DFT results

VZnLiS4 (I-4), at 0.5 GPa
functional: MACE-MPA-0+D3(BJ) (machine-learned potential)
bulk modulus B0: 33 GPa

yttrium hexaboride (Pm-3m)
functional: GGA-PBEsol
bulk modulus B0: 178 GPa
experimental value: bulk modulus = 165.9 GPa (cubic CaB6-type, 300 K, synchrotron X-ray diffraction in diamond anvil cell)